DFT results

rhombohedral AgCu [R$\bar{3}$m, rhombohedral] (at the lattice parameters of PtCu) was studied in DFT-HSE06, where its calculated bandgap energy equals 0.00 eV.

trigonal WSn$_3$S$_6$Te$_2$ [P3m1, trigonal] (at the lattice parameters of WMo$_3$S$_6$Te$_2$) was studied in PBEsol+SOC, where its calculated bandgap energy equals 0.00 eV.

rhombohedral Zr$_2$WTa$_3$ [R$\bar{3}$m, rhombohedral] was studied in DFT-HSE06, where its calculated bandgap energy equals 0.00 eV.

NiAu8 [I4/mmm] was studied in DFT (LDA), where its calculated bandgap energy equals 0.00 eV.

orthorhombic aluminum monosulfide (AlS) [Fmm2, orthorhombic] was studied in HSE06+D3, where its calculated bandgap energy equals 2.29 eV.

In experiments on unstrained SrHfO3 (cubic perovskite, Pm-3m), the band gap is 6.1 eV. Within DD-RSH-CAM, SrHfO3 [R-3c] (on the lattice of SrTiO3) is found to have a calculated bandgap energy of 7.40 eV.

Within GFN1-xTB (tight binding), rhombohedral SiGe$_3$ [R3m, rhombohedral] (ε$_{biax}$ = +3% in the (0001) plane) (remark: doubtful: the gap is so narrow that the bands may be crossed or inverted) is found to have a calculated bandgap energy of 0.10 eV.

monoclinic YScAl$_2$N$_4$ [C2/m, monoclinic] (biaxially strained by +2.4% in the (010) plane, cell otherwise fixed) was studied in DFT-HSE06, where its calculated bandgap energy equals 1.97 eV.

Ga5P3Sb2 [R3m] (+3% biaxial strain in the (11-20) plane) was studied in DFT-HSE06, where its calculated bandgap energy equals 0.00 eV.

Experiment gives unstrained Ag2CdGeS4 (Pna21) a band gap of 2.32 eV (UV/vis/NIR diffuse reflectance). Within B3LYP, tetragonal Ag$_2$CdGeS$_4$ [I$\bar{4}$2m, tetragonal] (uniaxially strained by +2% along [100]) is found to have a calculated bandgap energy of 1.88 eV.

As measured, NiWO4 (P2/c) has an optical gap of 3.0 eV (from a Tauc plot that assumes an indirect gap, at room temperature, by optical absorption, on a platelet of compacted powder). wolframite nickel tungstate was studied in DFT-HSE06 (remark: not the ground state), where its calculated bandgap energy equals 3.61 eV.

Within DFT-HSE06, tetragonal BeZnSn$_2$N$_4$ [I$\bar{4}$, tetragonal] is found to have a calculated bandgap energy of 1.71 eV.

Within PBEsol+D3(BJ), Sr2BaAl [P4mm] is found to have a calculated bandgap energy of 0.00 eV.

Within DFT-r2SCAN, trigonal Zn$_2$Hg$_2$Se$_3$Te [P3m1, trigonal] (at the lattice parameters of Cd$_2$Hg$_2$Se$_3$Te) is found to have a calculated bandgap energy of 0.00 eV.

Within PBE0, trigonal GaAl$_3$P$_3$Sb [P3m1, trigonal] is found to have a calculated bandgap energy of 1.23 eV.

Within DFT-r2SCAN, tetragonal Ti$_4$CuHg$_3$ [I4/mmm, tetragonal] is found to have a calculated bandgap energy of 0.00 eV.

CoGaAl2 [Cmcm] was studied in HISS, where its calculated bandgap energy equals 0.00 eV.

BaAgAuF6 [C2] (+2.25% shear strain between [001] and [010]) was studied in r2SCAN+D3(BJ)-ATM, where its calculated bandgap energy equals 0.68 eV.

Within r2SCAN+rVV10, orthorhombic TaAgAl [Imma, orthorhombic] is found to have a calculated bandgap energy of 0.00 eV.

Within N12, VSn2I6 [C2/m] is found to have a calculated bandgap energy of 0.98 eV.

K2GeH6 [P-3m1] was studied in DFT-r2SCAN, where its calculated bandgap energy equals 1.08 eV.

Within DD-r2SCANH, LiZnPO4 [I-4] (+1% uniaxial strain along [100]) is found to have a calculated bandgap energy of 8.66 eV.

tetragonal BaCa$_2$Ag [P4/mmm, tetragonal] was studied in DFT-HSE06, where its calculated bandgap energy equals 0.00 eV.

GaAlN2 [P4/mmm] (+2% biaxial strain in the (100) plane) was studied in DFT-r2SCAN, where its calculated bandgap energy equals 1.36 eV.